Relaxed structures from a DFT study of Pd on Si's site in ZrSiO4 (I41/amd)

They can include metastable forms and reference structures, such as a clean host or a free molecule. Learned potentials proposed many of the starting structures, and made any amorphous part.

A periodic cell (O168PdSi41Zr42, charge +1, atomic moments summing to 0.9 μB), relaxed in r2SCAN:
252
Lattice="-13.2452 0 5.988 -6.6226 -13.2452 0 3.3113 3.3113 14.9701" pbc="T T T"
O -4.539 -8.263 0.313
Si -3.31 -4.966 0.747
O -6.634 -12.825 0.911
O -6.645 -10.321 0.886
O -9.891 -12.799 1.829
O -3.321 -6.188 1.818
O -3.301 -3.746 1.821
Pd -6.619 -11.549 2.245
Zr -3.308 -1.655 2.248
Si -6.621 -4.931 2.252
O -7.832 -8.324 2.655
O -5.417 -8.329 2.654
O -5.395 -1.641 2.674
O -1.206 -1.607 2.664
O -12.054 -11.587 3.312
O -7.84 -4.953 3.319
O -5.4 -4.949 3.317
O -7.872 -11.638 3.59
Si -6.624 -8.3 3.748
Zr -9.932 -4.969 3.744
Zr -3.31 -4.965 3.742
Si -6.617 -1.651 3.744
Zr -10.023 -11.59 3.765
O -9.943 -9.506 4.173
O -9.923 -7.067 4.161
O -3.328 -7.066 4.158
O -9.927 -2.877 4.167
O -3.296 -2.867 4.162
O -3.324 -0.429 4.175
O -13.252 -9.511 4.814
O -6.623 -9.504 4.842
O -13.247 -7.076 4.813
O -6.623 -7.062 4.798
O -6.62 -2.871 4.814
O -6.625 -0.431 4.817
O 0.001 -0.448 4.868
Si -9.935 -8.281 5.242
Zr -13.244 -5.001 5.232
Zr -6.624 -4.964 5.236
Si -9.933 -1.656 5.236
Si -3.31 -1.654 5.244
Zr -13.278 -11.595 5.251
Zr -6.623 -11.598 5.388
O -17.787 -11.588 5.625
O -15.352 -11.588 5.683
O -11.181 -11.588 5.674
O -8.736 -11.584 5.715
O -11.156 -4.975 5.663
O -8.716 -4.968 5.662
O -4.532 -4.961 5.656
O -2.092 -4.963 5.655
O -15.347 -8.297 6.315
O -11.157 -8.278 6.311
O -8.716 -8.281 6.314
O -4.533 -8.284 6.31
O -11.156 -1.667 6.307
O -4.532 -1.659 6.312
O -2.092 -1.652 6.318
O -8.719 -1.644 6.316
Si -16.593 -11.591 6.73
Zr -13.247 -8.29 6.736
Zr -6.627 -8.266 6.74
Si -9.936 -4.967 6.735
Si -3.312 -4.961 6.727
Zr -13.24 -1.739 6.722
Zr -6.622 -1.66 6.736
Si -9.969 -11.586 6.76
O -13.242 -10.375 7.164
O -6.621 -10.366 7.211
O -13.249 -6.206 7.159
O -6.625 -6.184 7.151
O -13.243 -3.774 7.17
O -6.629 -3.747 7.155
O -6.619 0.432 7.164
O 0.003 0.433 7.216
O -16.626 -10.384 7.821
O -9.957 -10.365 7.826
O -9.934 -6.185 7.809
O -3.311 -6.182 7.794
O -9.943 -3.744 7.806
O -3.311 -3.744 7.803
O -9.986 0.444 7.819
O -3.334 0.438 7.824
Si -13.222 -11.594 8.232
Zr -16.559 -8.277 8.23
Zr -9.939 -8.272 8.237
Zr -3.311 -8.274 8.215
Si -13.245 -4.998 8.24
Si -6.627 -4.966 8.227
Zr -9.931 -1.658 8.234
Zr -3.312 -1.651 8.236
Si 0.007 1.658 8.283
O -14.472 -8.294 8.659
O -12.032 -8.282 8.657
O -7.846 -8.272 8.656
O -5.405 -8.272 8.654
O -7.844 -1.65 8.658
O -5.405 -1.656 8.655
O -1.216 -1.659 8.661
O -12.035 -1.605 8.651
O -14.443 -11.591 9.301
O -12.015 -11.59 9.313
O -14.468 -4.985 9.304
O -12.026 -4.984 9.306
O -7.846 -4.965 9.3
O -5.406 -4.967 9.295
O -1.221 1.656 9.333
O 1.236 1.658 9.329
O -18.617 -11.646 9.581
Zr -9.929 -11.583 9.743
Si -13.25 -8.285 9.731
Si -6.625 -8.276 9.728
Zr -9.934 -4.965 9.729
Zr -3.312 -4.952 9.709
Si -6.623 -1.652 9.73
Si 0.004 -1.655 9.734
Si -13.243 -1.636 9.745
Zr -16.47 -11.593 9.756
O -3.314 -7.046 10.124
O -3.312 -2.863 10.148
O -16.551 -9.507 10.159
O -9.932 -9.492 10.161
O -9.937 -7.054 10.155
O -9.945 -2.869 10.15
O -9.915 -0.432 10.163
O -3.307 -0.426 10.156
O -13.244 -9.504 10.804
O -6.628 -9.496 10.801
O -13.25 -7.064 10.8
O -6.63 -7.055 10.799
O -13.243 -2.88 10.788
O -6.624 -2.871 10.801
O -6.619 -0.431 10.802
O 0.005 -0.435 10.807
Si -16.56 -8.28 11.224
Si -9.938 -8.271 11.229
Si -3.318 -8.274 11.173
Zr -13.244 -4.972 11.224
Zr -6.626 -4.962 11.218
Si -9.931 -1.656 11.233
Si -3.308 -1.646 11.225
Zr -6.59 1.655 11.239
Zr 0.009 1.655 11.243
O -8.715 -4.962 11.646
O -4.533 -4.931 11.627
O -2.089 -4.931 11.627
O 2.101 1.629 11.649
O -17.753 -11.592 11.705
O -15.307 -11.595 11.659
O -11.153 -4.964 11.65
O -4.517 1.665 11.659
O -2.081 1.667 11.662
O -4.54 -8.276 12.244
O -15.338 -8.275 12.293
O -11.156 -8.273 12.301
O -8.719 -8.271 12.304
O -11.148 -1.655 12.308
O -8.709 -1.661 12.302
O -4.527 -1.642 12.298
O -2.089 -1.645 12.298
Zr -13.245 -8.278 12.722
Zr -6.64 -8.274 12.716
Si -9.932 -4.965 12.721
Si -3.311 -4.923 12.692
Zr -13.242 -1.672 12.733
Zr -6.619 -1.656 12.724
Zr 0.004 -1.657 12.724
Si -9.893 1.65 12.746
Si -3.298 1.673 12.731
O -6.613 -10.369 13.149
O -13.243 -6.188 13.143
O -6.619 -6.183 13.14
O -13.243 -3.751 13.142
O -6.625 -3.744 13.144
O -13.232 -10.371 13.152
O -6.606 0.436 13.152
O 0.004 0.436 13.153
O -3.311 -6.161 13.731
O -16.523 -10.372 13.805
O -9.925 -10.356 13.802
O -9.93 -6.184 13.794
O -9.928 -3.749 13.797
O -3.31 -3.714 13.782
O -9.899 0.43 13.813
O -3.301 0.453 13.8
Zr -3.321 -8.276 14.071
Zr -9.939 -8.269 14.223
Si -13.242 -4.97 14.216
Si -6.621 -4.965 14.214
Zr -9.926 -1.664 14.226
Zr -3.307 -1.617 14.211
Si -6.607 1.655 14.225
Si 0.008 1.657 14.223
O -14.466 -8.277 14.638
O -12.027 -8.275 14.644
O -5.411 -8.277 14.601
O -7.833 -1.661 14.646
O -5.393 -1.652 14.647
O -1.219 -1.648 14.646
O -7.846 -8.272 14.661
O -12.021 -1.662 14.65
O -14.463 -4.965 15.284
O -12.023 -4.965 15.289
O -7.833 -4.98 15.297
O -5.396 -4.95 15.282
O 1.232 1.642 15.292
O -7.826 1.652 15.297
O -5.389 1.656 15.297
O -1.207 1.671 15.3
Si -13.249 -8.278 15.713
Si -6.604 -8.278 15.707
Zr -9.933 -4.967 15.714
Zr -3.312 -4.865 15.686
Si -6.614 -1.657 15.718
Zr -9.915 1.644 15.721
Zr -3.303 1.672 15.723
O -16.558 -9.505 16.117
O -9.948 -9.492 16.145
O -9.95 -7.054 16.143
O -9.927 -2.885 16.143
O -3.309 -2.84 16.148
O -9.929 -0.448 16.146
O -3.306 -0.412 16.144
O -13.246 -9.498 16.786
O -13.249 -7.058 16.785
O -6.565 -7.071 16.801
O -13.242 -2.874 16.794
O -6.609 -2.88 16.79
O -6.617 -0.441 16.794
Si -9.963 -8.273 17.21
Zr -13.242 -4.964 17.207
Zr -6.623 -4.966 17.214
Si -9.93 -1.668 17.216
Zr -6.609 1.653 17.214
O -11.152 -4.972 17.636
O -8.71 -4.983 17.641
O -8.703 1.628 17.63
O -4.523 1.662 17.642
O -15.341 -8.277 18.232
O -11.171 -8.276 18.293
O -11.149 -1.668 18.289
O -8.71 -1.673 18.288
Zr -13.249 -8.278 18.702
Si -9.934 -4.982 18.708
Si -9.923 1.618 18.699
O -13.254 -6.186 19.129
O -13.239 -3.746 19.135
O -6.626 2.875 19.134
O -9.926 2.855 19.743
O -9.924 0.407 19.783
Si -13.248 -4.968 20.202
O -12.022 -1.661 20.636

A periodic cell (O64PdSi15Zr16, charge +2), relaxed in HSE06 with forces of up to 0.13 eV/Å left:
96
Lattice="6.6226 -6.6226 5.988 6.6226 6.6226 5.988 -6.6226 -6.6226 5.988" pbc="T T T"
O -1.21 -1.612 2.652
O 1.198 -1.623 2.652
Si -0.006 -1.639 3.748
Zr 3.421 1.656 3.737
O 3.305 -2.866 4.154
O 3.315 -0.427 4.162
O -0.009 -2.867 4.807
O -0.005 -0.426 4.832
Zr -0.006 -4.967 5.238
Si 3.31 -1.651 5.235
O -4.545 -4.969 5.634
O -2.106 -4.967 5.664
O 2.097 -4.966 5.662
O 4.543 -4.965 5.652
O 2.099 1.656 5.665
O 4.542 1.656 5.662
O 2.096 -1.658 6.317
O 4.533 -1.644 6.308
Si -3.335 -4.967 6.722
Si 3.32 -4.967 6.725
Zr -0.006 -1.674 6.726
Zr 6.615 -1.532 6.73
Si 3.323 1.656 6.742
Zr 6.616 4.847 6.731
O 6.637 -6.225 6.96
O 6.654 -3.704 6.959
O -0.007 -6.182 7.139
O -0.007 -3.751 7.139
O 6.613 0.463 7.164
O 6.613 2.851 7.165
O -3.359 -6.171 7.818
O 3.337 -6.173 7.819
O -3.36 -3.762 7.817
O 3.343 -3.763 7.822
O 3.32 0.439 7.813
O 3.32 2.872 7.813
Zr -3.317 -8.279 8.231
Zr 3.303 -8.279 8.228
Si -0.011 -4.967 8.198
Pd 6.599 -4.962 8.229
Zr 3.302 -1.655 8.229
Si 6.615 1.657 8.261
O -1.223 -8.261 8.645
O 1.21 -8.262 8.645
O -1.222 -1.671 8.645
O 1.21 -1.672 8.646
O 5.414 -1.701 8.636
O 7.823 -1.686 8.641
O -1.207 -4.967 9.293
O 1.182 -4.966 9.296
O 5.401 1.656 9.321
O 7.83 1.656 9.32
O 5.346 -4.986 9.503
O 7.868 -4.968 9.496
Si -0.007 -8.257 9.716
Zr 3.175 -4.966 9.728
Si -0.007 -1.675 9.716
Si 6.617 -1.672 9.735
Zr 3.322 1.656 9.734
Zr 9.909 1.656 9.736
O 3.308 -9.486 10.141
O 9.939 -2.883 10.149
O 3.309 -0.448 10.14
O 9.929 -0.444 10.144
O 3.29 -7.049 10.151
O 3.292 -2.885 10.152
O -0.007 -9.481 10.791
O -0.007 -7.038 10.796
O -0.008 -2.895 10.796
O 6.613 -2.889 10.815
O -0.007 -0.451 10.792
O 6.613 -0.446 10.795
Zr -0.005 -11.589 11.076
Si 3.3 -8.273 11.224
Zr -0.012 -4.965 11.222
Si 3.3 -1.661 11.223
Si 9.933 -1.66 11.224
Zr 6.615 -4.968 11.37
O 2.062 -4.967 11.652
O 4.506 -4.967 11.658
O 2.076 -8.264 12.297
O 4.514 -8.279 12.305
O 2.077 -1.668 12.296
O 4.513 -1.654 12.306
O 8.717 -1.656 12.303
O 11.155 -1.668 12.298
Si 3.282 -4.967 12.732
Zr 6.616 -1.636 12.713
O 6.615 -6.186 13.161
O 6.614 -3.747 13.16
O 3.286 -6.183 13.804
O 3.287 -3.751 13.803
Zr 3.306 -8.277 14.219
Si 6.614 -4.966 14.218
O 5.394 -4.966 15.276
O 7.836 -4.966 15.274

A periodic cell (O64PdSi15Zr16), relaxed in HSE06 with forces of up to 0.28 eV/Å left:
96
Lattice="6.6226 -6.6226 5.988 6.6226 6.6226 5.988 -6.6226 -6.6226 5.988" pbc="T T T"
O -1.207 -1.598 2.668
O 1.208 -1.597 2.669
Si 0 -1.638 3.756
Zr 3.334 1.642 3.785
O 3.306 -2.867 4.16
O 3.332 -0.44 4.177
O -0.001 -2.891 4.796
O -0.004 -0.492 4.904
Zr 0.001 -4.97 5.245
Si 3.314 -1.66 5.242
O -4.513 -4.964 5.62
O 4.504 -4.974 5.609
O -2.094 -4.965 5.69
O 2.09 -4.966 5.69
O 4.555 1.656 5.677
O 2.128 1.664 5.755
O 2.109 -1.676 6.33
O 4.536 -1.64 6.306
Si -3.338 -4.973 6.739
Si 3.336 -4.973 6.736
Zr 0 -1.683 6.732
Zr 6.62 -1.586 6.675
Zr 6.621 4.987 6.732
O 6.574 -3.681 6.806
Si 3.36 1.656 6.781
O 6.612 -6.134 6.911
O 0 -6.179 7.142
O 0 -3.758 7.149
O 6.624 0.468 7.168
O 6.624 2.897 7.179
O -3.351 -6.182 7.823
O 3.354 -6.181 7.823
O -3.393 -3.77 7.835
O 3.39 -3.767 7.828
O 3.364 0.432 7.844
O 3.368 2.876 7.846
Zr -3.318 -8.272 8.238
Zr 3.32 -8.271 8.235
Si 0.003 -4.971 8.225
Pd 6.651 -4.801 8.249
Zr 3.32 -1.665 8.235
Si 6.622 1.679 8.25
O -1.221 -8.213 8.615
O 1.224 -8.209 8.615
O -1.221 -1.696 8.643
O 1.221 -1.695 8.643
O 5.415 -1.704 8.639
O 7.826 -1.716 8.634
O -1.213 -4.961 9.3
O 1.22 -4.96 9.298
O 5.411 1.656 9.329
O 7.834 1.656 9.327
O 5.413 -5.107 9.612
O 7.855 -5.131 9.63
Si 0.002 -8.218 9.677
Si 0 -1.683 9.71
Si 6.622 -1.68 9.726
Zr 3.299 -4.979 9.761
Zr 3.328 1.655 9.752
Zr 9.914 1.653 9.75
O 3.316 -9.487 10.149
O 9.922 -0.456 10.146
O 3.295 -7.061 10.166
O 3.306 -2.884 10.158
O 9.94 -2.886 10.16
O 3.317 -0.454 10.15
O 0.007 -9.456 10.686
O 0.001 -7.021 10.785
O 0.001 -2.879 10.809
O 6.625 -2.878 10.821
O 0.001 -0.456 10.751
O 6.624 -0.447 10.785
Zr -0.006 -11.58 11.117
Si 3.307 -8.281 11.232
Zr 0.003 -4.939 11.228
Si 3.306 -1.665 11.229
Si 9.939 -1.665 11.228
Zr 6.628 -5.002 11.345
O 2.075 -4.965 11.659
O 4.5 -4.963 11.73
O 2.084 -8.269 12.295
O 4.511 -8.301 12.321
O 2.089 -1.662 12.303
O 4.519 -1.662 12.304
O 8.727 -1.661 12.304
O 11.157 -1.661 12.3
Zr 6.624 -1.643 12.703
Si 3.27 -4.968 12.762
O 6.623 -6.201 13.186
O 6.624 -3.733 13.176
O 3.262 -6.191 13.826
O 3.262 -3.749 13.829
Zr 3.303 -8.289 14.225
Si 6.624 -4.962 14.224
O 5.39 -4.97 15.266
O 7.856 -4.97 15.269

A periodic cell (O64PdSi15Zr16, charge -1, net moment 1 μB), relaxed in HSE06 with forces of up to 0.15 eV/Å left:
96
Lattice="6.6226 -6.6226 5.988 6.6226 6.6226 5.988 -6.6226 -6.6226 5.988" pbc="T T T"
O -1.233 -1.613 2.69
O 1.198 -1.611 2.651
Si 0 -1.644 3.745
Zr 3.213 1.664 3.749
O 3.306 -2.855 4.154
O 3.29 -0.434 4.173
O -0.002 -2.892 4.792
O 0.085 -0.499 4.89
Zr -0.005 -4.97 5.234
Si 3.316 -1.653 5.239
O -4.475 -5.061 5.58
O 4.523 -4.924 5.649
O -2.082 -4.972 5.679
O 2.096 -4.95 5.683
O 2.092 1.64 5.723
O 4.519 1.663 5.661
O 2.122 -1.706 6.34
O 4.541 -1.65 6.299
Zr 6.653 -1.624 6.643
Si -3.331 -4.974 6.726
Si 3.327 -4.984 6.743
Zr 0.01 -1.673 6.73
Zr 6.608 5.058 6.722
O 6.973 -3.63 6.806
Si 3.325 1.647 6.755
O 6.538 -6.153 6.963
O -0.009 -6.179 7.136
O -0.008 -3.757 7.142
O 6.604 0.463 7.162
O 6.604 2.905 7.17
O -3.363 -6.172 7.821
O 3.295 -6.209 7.799
O 3.435 -3.791 7.849
O -3.363 -3.741 7.779
O 3.35 0.419 7.818
O 3.327 2.864 7.829
Zr -3.338 -8.26 8.227
Zr 3.303 -8.282 8.231
Si -0.034 -4.97 8.226
Pd 6.28 -4.631 8.23
Zr 3.325 -1.677 8.229
Si 6.619 1.683 8.233
O -1.242 -8.2 8.607
O 1.202 -8.236 8.6
O 5.441 -1.791 8.609
O -1.215 -1.68 8.63
O 1.23 -1.701 8.64
O 7.858 -1.646 8.66
O -1.256 -4.955 9.288
O 1.185 -4.957 9.297
O 5.405 1.658 9.315
O 7.829 1.658 9.322
O 7.803 -4.891 9.495
Si -0.018 -8.218 9.667
O 5.279 -5.322 9.652
Si 0.001 -1.676 9.703
Si 6.633 -1.679 9.716
Zr 3.322 1.638 9.728
Zr 9.928 1.667 9.748
Zr 3.274 -5.003 9.815
O 3.238 -7.092 10.143
O 9.944 -2.864 10.137
O 3.356 -0.475 10.118
O 3.302 -9.514 10.162
O 3.298 -2.892 10.16
O 9.947 -0.432 10.168
O -0.038 -9.454 10.675
O 0.007 -0.444 10.735
O 0.001 -7.021 10.77
O -0.015 -2.87 10.797
O 6.575 -2.875 10.809
O 6.597 -0.446 10.775
Zr 0.034 -11.577 11.176
Si 3.314 -8.288 11.223
Zr -0.042 -4.931 11.223
Si 3.302 -1.668 11.22
Si 9.932 -1.661 11.223
Zr 6.601 -5.008 11.27
O 2.048 -4.976 11.677
O 4.48 -4.936 11.772
O 4.539 -8.276 12.285
O 2.118 -8.21 12.302
O 4.505 -1.657 12.304
O 8.704 -1.674 12.279
O 11.135 -1.673 12.31
O 2.081 -1.639 12.284
Zr 6.604 -1.657 12.695
Si 3.244 -4.956 12.78
O 6.618 -6.2 13.171
O 6.609 -3.734 13.162
O 3.262 -6.176 13.846
O 3.226 -3.732 13.839
Zr 3.308 -8.276 14.216
Si 6.61 -4.962 14.218
O 5.383 -4.96 15.273
O 7.849 -4.969 15.263

A periodic cell (O64PdSi15Zr16, charge -2), relaxed in HSE06:
96
Lattice="6.6226 -6.6226 5.988 6.6226 6.6226 5.988 -6.6226 -6.6226 5.988" pbc="T T T"
O -1.24 -1.623 2.701
O 1.206 -1.621 2.654
Si 0.003 -1.65 3.738
Zr 3.169 1.661 3.77
O 3.305 -2.863 4.157
O 3.296 -0.443 4.174
O 0.003 -2.897 4.79
O 0.088 -0.507 4.884
Zr 0.003 -4.977 5.236
Si 3.317 -1.659 5.237
O -4.468 -5.061 5.588
O 4.516 -4.925 5.643
O -2.077 -4.977 5.68
O 2.098 -4.958 5.684
O 4.531 1.659 5.678
O 2.099 1.63 5.774
O 2.124 -1.7 6.336
O 4.538 -1.659 6.299
Zr 6.654 -1.64 6.628
Si -3.324 -4.976 6.733
Si 3.331 -4.986 6.748
Zr 0.013 -1.674 6.723
Zr 6.611 5.103 6.702
O 6.969 -3.599 6.801
Si 3.344 1.645 6.775
O 6.548 -6.205 6.94
O -0.005 -6.184 7.136
O -0.002 -3.763 7.139
O 6.612 0.454 7.164
O 6.609 2.894 7.168
O -3.353 -6.18 7.816
O 3.295 -6.217 7.792
O 3.407 -3.783 7.844
O -3.351 -3.734 7.77
O 3.37 0.414 7.835
O 3.344 2.864 7.845
Zr -3.339 -8.257 8.23
Zr 3.312 -8.279 8.228
Si -0.028 -4.975 8.23
Pd 6.142 -4.499 8.227
Zr 3.327 -1.678 8.23
Si 6.623 1.677 8.229
O -1.241 -8.203 8.603
O 1.207 -8.238 8.596
O 5.434 -1.769 8.614
O -1.215 -1.696 8.615
O 1.234 -1.718 8.626
O 7.866 -1.643 8.667
O -1.244 -4.959 9.291
O 1.194 -4.966 9.295
O 5.412 1.653 9.32
O 7.833 1.652 9.323
O 7.857 -4.902 9.522
Si -0.015 -8.223 9.66
O 5.247 -5.326 9.657
Si 0.004 -1.695 9.686
Si 6.635 -1.683 9.71
Zr 3.323 1.637 9.736
Zr 3.289 -5.005 9.83
Zr 9.938 1.663 9.751
O 3.229 -7.1 10.141
O 9.947 -2.862 10.139
O 3.351 -0.474 10.124
O 3.301 -9.518 10.17
O 3.307 -2.889 10.16
O 9.953 -0.432 10.17
O -0.037 -9.461 10.658
O 0.017 -0.449 10.688
O 0.006 -7.029 10.765
O -0.009 -2.882 10.782
O 6.576 -2.869 10.816
O 6.602 -0.45 10.774
Zr 0.035 -11.598 11.225
Si 3.316 -8.29 11.224
Zr 6.626 -5.01 11.22
Zr -0.043 -4.931 11.223
Si 3.308 -1.668 11.222
Si 9.934 -1.661 11.224
O 2.055 -4.98 11.683
O 4.488 -4.932 11.787
O 4.545 -8.274 12.277
O 2.126 -8.205 12.306
O 4.511 -1.659 12.303
O 8.704 -1.678 12.276
O 11.133 -1.677 12.308
O 2.092 -1.646 12.285
Zr 6.609 -1.667 12.697
Si 3.25 -4.958 12.787
O 6.622 -6.209 13.17
O 6.617 -3.736 13.165
O 3.267 -6.181 13.85
O 3.228 -3.733 13.845
Zr 3.306 -8.286 14.219
Si 6.618 -4.969 14.217
O 5.385 -4.967 15.27
O 7.859 -4.976 15.264

A periodic cell (O64PdSi15Zr16, charge -3, net moment 1 μB), relaxed in HSE06 with forces of up to 0.18 eV/Å left:
96
Lattice="6.6226 -6.6226 5.988 6.6226 6.6226 5.988 -6.6226 -6.6226 5.988" pbc="T T T"
O -1.226 -1.649 2.663
O 1.228 -1.633 2.716
Si -0.022 -1.665 3.743
O 1.398 1.024 3.765
Zr 3.255 1.634 3.827
O 3.298 -2.891 4.177
O 3.464 -0.48 4.159
O -0.002 -2.919 4.79
O -0.176 -0.545 4.905
Zr -0.013 -4.99 5.239
Si 3.31 -1.664 5.233
O 4.464 -4.99 5.607
O -4.516 -4.945 5.643
O -2.103 -4.972 5.678
O 2.068 -4.98 5.685
O 4.544 1.657 5.691
O 2.115 1.828 5.816
O 2.068 -1.626 6.27
O 4.488 -1.627 6.332
Zr 6.595 -1.662 6.634
Si 3.31 -4.966 6.742
Zr -0.025 -1.682 6.721
Zr 6.617 5.105 6.698
Si -3.331 -4.975 6.751
O 6.405 -3.584 6.833
Si 3.357 1.699 6.796
O 6.578 -6.238 6.938
O -0.005 -6.189 7.142
O -0.015 -3.772 7.147
O 6.608 0.454 7.156
O 6.623 2.887 7.169
O -3.301 -6.209 7.792
O 3.339 -6.186 7.803
O -3.314 -3.75 7.816
O 3.321 -3.73 7.784
O 3.327 0.453 7.837
O 3.407 2.897 7.884
Zr -3.325 -8.263 8.238
Zr 3.332 -8.25 8.236
Si 0.005 -4.984 8.243
Zr 3.32 -1.66 8.226
Si 6.613 1.668 8.224
Pd 7.291 -4.467 8.332
O -1.215 -8.237 8.583
O 1.231 -8.218 8.608
O -1.228 -1.702 8.624
O 1.217 -1.712 8.607
O 7.835 -1.639 8.645
O 5.377 -1.649 8.671
O -1.213 -4.983 9.307
O 1.226 -4.968 9.296
O 5.405 1.638 9.322
O 7.825 1.64 9.317
O 5.356 -4.964 9.522
Si -0.002 -8.229 9.658
Si 0.002 -1.696 9.682
Si 6.613 -1.683 9.709
Zr 9.921 1.649 9.742
Zr 3.449 -4.965 9.768
Zr 3.297 1.663 9.754
O 3.292 -2.858 10.148
O 9.915 -2.862 10.139
O 9.923 -0.448 10.15
O 3.309 -9.492 10.165
O 3.311 -7.072 10.161
O 3.288 -0.435 10.155
O -0.011 -9.471 10.646
O 0.01 -0.449 10.674
O -0.011 -7.036 10.76
O -0.001 -2.886 10.773
O 6.652 -2.868 10.818
O 6.617 -0.455 10.786
Si 3.302 -8.28 11.232
Zr 6.614 -5.031 11.174
Zr 0.015 -4.942 11.222
Si 3.302 -1.654 11.223
Si 9.923 -1.661 11.223
Zr -0.039 -11.597 11.282
O 2.076 -4.964 11.675
O 4.511 -4.99 11.773
O 2.082 -8.268 12.289
O 4.491 -8.313 12.332
O 2.102 -1.657 12.307
O 4.525 -1.669 12.28
O 8.719 -1.651 12.302
O 11.136 -1.673 12.286
Zr 6.622 -1.678 12.694
Si 3.264 -4.97 12.767
O 6.637 -6.207 13.166
O 6.596 -3.733 13.175
O 3.253 -6.194 13.832
O 3.264 -3.748 13.834
Zr 3.286 -8.29 14.222
Si 6.619 -4.969 14.22
O 5.378 -4.991 15.269
O 7.855 -4.956 15.27

A periodic cell (O64PdSi15Zr16, charge -4), relaxed in HSE06:
96
Lattice="6.6226 -6.6226 5.988 6.6226 6.6226 5.988 -6.6226 -6.6226 5.988" pbc="T T T"
O -1.201 -1.664 2.701
O 1.252 -1.59 2.71
Si 0.022 -1.628 3.762
Zr 3.229 1.638 3.798
O 3.463 -0.444 4.132
O 3.237 -2.847 4.199
O 0.112 -2.87 4.826
O -0.086 -0.463 4.877
Zr 0.085 -4.985 5.255
Si 3.302 -1.608 5.254
O 2.136 -5.192 5.62
O -4.461 -4.986 5.657
O -2.05 -4.993 5.695
O 4.492 -4.859 5.704
O 4.591 1.639 5.715
O 2.18 1.67 5.807
O 2.08 -1.206 6.217
O 4.532 -1.705 6.312
Zr 0.099 -1.677 6.744
Zr 6.665 -1.747 6.703
Zr 6.655 5.097 6.714
Si -3.281 -4.98 6.758
Si 3.417 1.627 6.831
Si 3.302 -4.777 6.863
O 6.625 -6.264 6.989
O 6.791 -3.64 6.985
O 2.475 -3.376 7.125
O 0.042 -6.194 7.195
O -0.098 -3.782 7.156
O 6.662 0.441 7.18
O 6.659 2.879 7.184
O -3.292 -6.202 7.817
O 3.198 -6.145 7.847
O -3.311 -3.766 7.838
O 3.443 0.414 7.899
O 3.4 2.875 7.869
Zr 3.352 -8.236 8.241
O 4.264 -4.052 8.23
Zr 3.368 -1.866 8.185
Si 6.667 1.659 8.242
Zr -3.297 -8.276 8.252
Si 0.013 -4.964 8.267
O -1.185 -8.254 8.636
O 1.258 -8.248 8.649
O -1.183 -1.724 8.649
O 1.253 -1.661 8.635
O 7.907 -1.659 8.709
O 5.451 -1.642 8.678
Pd 6.046 -4.71 8.797
O -1.193 -4.979 9.343
O 1.248 -4.921 9.331
O 7.897 1.647 9.305
O 5.477 1.67 9.356
O 7.889 -5.072 9.572
Si 0.031 -8.242 9.711
Si 0.041 -1.686 9.709
Si 6.662 -1.682 9.746
Zr 3.388 -5.023 9.826
Zr 3.35 1.606 9.766
Zr 9.973 1.644 9.828
O 10.021 -0.475 10.148
O 3.343 -9.514 10.178
O 3.377 -7.097 10.18
O 3.265 -2.9 10.193
O 9.971 -2.887 10.188
O 3.341 -0.456 10.201
O 0.023 -9.472 10.723
O 0.025 -0.45 10.718
O 0.048 -7.034 10.788
O 0.041 -2.885 10.799
O 6.639 -0.446 10.817
O 6.688 -2.837 10.897
Si 3.328 -1.671 11.245
Si 9.964 -1.662 11.245
Si 3.373 -8.314 11.255
Zr 0.028 -4.953 11.265
Zr 6.74 -4.988 11.291
Zr 0.017 -11.587 11.401
O 2.13 -4.989 11.719
O 4.567 -4.976 11.672
O 2.16 -8.251 12.321
O 4.582 -8.325 12.327
O 2.135 -1.672 12.34
O 4.556 -1.688 12.31
O 8.747 -1.666 12.313
O 11.159 -1.649 12.332
Zr 6.651 -1.66 12.735
Si 3.363 -4.977 12.773
O 6.604 -6.202 13.228
O 6.651 -3.744 13.228
O 3.38 -6.202 13.83
O 3.365 -3.751 13.834
Zr 3.356 -8.298 14.234
Si 6.647 -4.977 14.297
O 7.905 -4.977 15.306
O 5.421 -4.958 15.356
